RuAl2 (10-10) surface (P-3m1), t_film = 14.8 Å by DFT (PBE) -> work function Φ 4.27 eV
SrCo2P2 (1 0 1) surface (I4/mmm), t_film = 3.5 Å by DFT (r2SCAN) -> work function Φ 4.44 eV
rocksalt yttrium antimonide (0 0 1) surface (Fm-3m), t_film = 12.2 Å by DFT (PBE) -> work function Φ 3.92 eV
ordered Zr0.5Ti0.5Si (0 1 0) surface (Pmn2_1), t_film = 6.8 Å by DFT (r2SCAN) -> work function Φ 2.62 eV
Al5P2As2Sb (0 1 0) surface (Imm2), t_film = 6.0 Å by DFT (PBEsol) -> work function Φ 5.00 eV
HfZrN2 (P4/mmm), (110) surface, 6.8 Å film by DFT (PBE) -> work function Φ 2.26 eV
RhCo, (100) film, t_film ≈ 8 Å, surface ∥ parent {0001}_hex by DFT (PBE) -> work function Φ 5.05 eV
theta-Al2Cu (1 0 1) surface (I4/mcm), t_film = 3.8 Å by WC -> work function Φ 4.53 eV
LaAc3, (111) film, approximately 9 Å thick by DFT (PBEsol) -> work function Φ 3.08 eV
WCr2Si6 (0 0 1) surface (C222), t_film = 19.2 Å by DFT (PBEsol) (remark: doubtful) -> work function Φ 4.31 eV
C40 tantalum disilicide (0001) surface (P6_422), t_film = 4.4 Å by DFT (PBE) -> work function Φ 4.33 eV [experiment: TaSi2 (P6222): work function = 4.71 eV (298 K)]
RhPb2 (1 0 1) surface (I4/mcm), t_film = 6.6 Å by optB88-vdW -> work function Φ 4.10 eV
In2SbBi (0 1 0) surface (P2_1/m), t_film = 7.2 Å by DFT-LDA (remark: doubtful: the cells may differ in a second way, such as a distortion that only some of them made, so their differences needn't come from the stated change) -> work function Φ 4.29 eV
Cu2Sb-type manganese aluminum germanide (1 0 0) surface (P4/nmm), t_film = 3.8 Å by DFT (PBEsol) -> work function Φ 4.53 eV
GdYN2 (1 1 0) surface (P4/mmm), t_film = 4.9 Å by DFT (PBEsol) -> work function Φ 2.54 eV
NbMo, (010) film, film thickness ~9 Å, {110}-oriented with respect to the parent cubic axes by RPBE -> work function Φ 4.32 eV
CaPd2Ge2 (1 0 0) surface (I4/mmm), t_film = 8.7 Å by DFT (PBE) -> work function Φ 4.04 eV
graphite (carbon) (P6_3/mmc), sheet, 3-layer by rev-vdW-DF2 -> work function Φ 4.47 eV [experiment: C (graphene, P63/mmc): work function = 4.5 eV (monolayer, UPS)]
Rb2SbCl6 (1 1 1) surface (Fm-3m), t_film = 17.5 Å by DFT (r2SCAN) -> work function Φ 5.30 eV
NaCl-type indium monotelluride (1 1 0) surface, t_film = 17.4 Å by DFT-LDA -> work function Φ 4.42 eV
ThCr2Si2-type YIr2Si2 (1 0 0) surface, t_film = 8.0 Å by DFT-LDA -> work function Φ 4.66 eV
ordered W0.5Mo0.5Te2, sheet by DFT (PBE) -> work function Φ 4.47 eV
vanadium disulfide (P-3m1), sheet, 4-layer by PBE+D3(BJ) -> work function Φ 5.50 eV
PtCoO2 (11-20) surface (R-3m), t_film = 4.2 Å by DFT (PBEsol) -> work function Φ 4.70 eV